In the lab, Ba2 La1 O6 Ru1 (P-1) shows an ordered moment of 1.96 μB (powder, for Ru, neutron diffraction). r2SCAN+SOC predicts that Ba2 La1 O6 Ru1 (R-3) (remark: not the ground state) has a maximum local spin moment of 2.085 Bohr magnetons and a maximum on-site orbital magnetic moment (absolute value) of 0.024 Bohr magnetons.
DFT (PBEsol) gives ordered Mo0.75W0.25O3 (Cm) (under 6 GPa) a wavenumber of the lowest-lying optical phonon at the Brillouin zone centre (negative if imaginary) of -102.7 cm-1.
HSE12 predicts that Mg3ZnO4 (P4/mmm) has a computed E_gap of 5.04 eV.
r2SCAN meta-GGA predicts that Cu1 In4 Ni1 (P4/mmm) (at the lattice parameters of NiAgIn4) has a c-axis resistivity–mean free path product of 11.47 10⁻¹⁶ Ω m².
vdW-DF gives ordered In2S0.5Se1.5Te (R3m) (remark: doubtful: it includes the strain energy of another functional's geometry) a ΔHf of -0.37 eV atom⁻¹.
PBEsol+D3(BJ) gives ordered In0.5Ga0.5P0.25As0.75 (P3m1) (under 6 GPa) a V/N of 22.4 Å^3/atom.
DFT (PBEsol) predicts that Ag3 Nb1 S2 Se2 (Cmm2) has a V/N of 27.0 Å^3/atom.
HISS predicts that Mo2 P3 (P-6m2) ((0001) biaxial strain, ε∥ = +2.25%, ε⊥ = 0) (remark: without LO-TO splitting) has a top zone-centre optical mode of 579 cm-1.
r2SCAN meta-GGA gives Cd4S3Se (Cm) a cell length a of 13.94 Å, a b-axis length of 4.200 Å, a unit-cell edge length c of 7.275 Å, a mass per unit volume of 4.949 g cm⁻³, a mean nearest-neighbour (NN) spacing of 2.555 Å and a β angle of the conventional unit cell of 100.0 degrees.
DFT (PBEsol) gives Ca3 Nb2 O8 (C2/m) a ΔHf of -2.97 eV atom⁻¹.
DFT (PBEsol) gives Ca6SeTe3S2 (C2) a computed E_gap of 1.38 eV.
DFT (PBEsol) predicts that Nb1 O3 Pb1 (Pm-3m) has a ΔHf of -2.05 eV atom⁻¹.
When Se1 Zr2 (Pnnm) is measured, the volume is 19.98 Å³/atom (diffraction). HSE06 hybrid DFT predicts that Se1 Zr2 (P6_3/mmc) has a V/N of 21.6 Å^3/atom.
MACE-MPA-0 (machine-learned potential) predicts that Nb1 Pt3 (P6_3/mmc) has an incompressibility of 265 GPa.
PET-OMAD-S (machine-learned potential) gives Ca4 Pb1 Sn1 Te6 (C2/m) an incompressibility of 39 GPa.
DFT (PBEsol) predicts that Mg6 S1 Se5 (C2/m) has an orientationally averaged effective hole mass (harmonic average) of 0.368 m_0, a polycrystalline shear modulus in the Voigt-Reuss-Hill approximation of 45.69 GPa, a Hill Young's modulus EH of 111.6 GPa, a Poisson's ratio from the Hill-averaged bulk and shear moduli of 0.221, a polycrystalline longitudinal elastic wave velocity vl of 5.638 km s⁻¹ and a transverse acoustic velocity vT in polycrystalline form of 3.374 km s⁻¹.